First-principles data

1. Hf1 Mo1 S3 Te1 [P3m1], under 0.5 GPa pressure: rVV10 average volume per atom 21.7 Å³/atom
2. ordered BaSe2.5S0.5 [C2]: DFT (PBEsol) average volume per atom 30.2 Å³/atom
3. BaCdTe2 [I-4m2]: DFT (PBEsol) average volume per atom 34.6 Å³/atom
4. β-SrCN2: HSE06 hybrid DFT average volume per atom 17.3 Å³/atom; vs experimental value: volume 17.12 Å³/atom (293 K, diffraction)
5. kotulskite (PdTe) [P6_3/mmc], ε_[0001] = -0.75%, uniaxial: r2SCAN meta-GGA average volume per atom 21.7 Å³/atom; vs experimental value: unstrained PdTe (P63/mmc): volume 21.17 Å³/atom (diffraction)
6. Ge2 La1 Pt1 Sn1 [I4mm]: r2SCAN meta-GGA average volume per atom 22.2 Å³/atom
7. zinc-blende CdS [F-43m], -0.5% uniaxial strain along [001]: rVV10 average volume per atom 26.2 Å³/atom; vs experimental value: unstrained CdS (F-43m): volume 24.81 Å³/atom (diffraction)
8. Ag1 As1 Li2 S4 [I-42m], under biaxial strain of +1.5% in the (100) plane: r2SCAN meta-GGA average volume per atom 21.1 Å³/atom
9. Cd1 Hg4 Mg1 Te6 [P3m1]: DFT (PBEsol) average volume per atom 34.3 Å³/atom
10. Al7 As3 P4 [R3]: r2SCAN+SOC average volume per atom 21.5 Å³/atom
11. C1 Si5 Sn2 [Cmm2]: DFT (PBEsol) average volume per atom 20.2 Å³/atom
12. Mg2NiAg [Fm-3m]: DFT (PBEsol) average volume per atom 15.7 Å³/atom
13. wurtzite ZnSe [P6_3mc]: r2SCAN meta-GGA average volume per atom 22.8 Å³/atom; vs experimental value: volume 22.39 Å³/atom (diffraction)
14. As3 Cs2 K2 Mg4 Sb1 [I4mm]: DFT (PBEsol) average volume per atom 30.0 Å³/atom
15. Bi1 Ga1 Se1 Te1 [Cm]: MACE-MPA-0 (machine-learned potential) average volume per atom 29.8 Å³/atom
16. ordered Ba0.5Ca0.5 [Pmmn]: DFT (PBEsol) average volume per atom 47.8 Å³/atom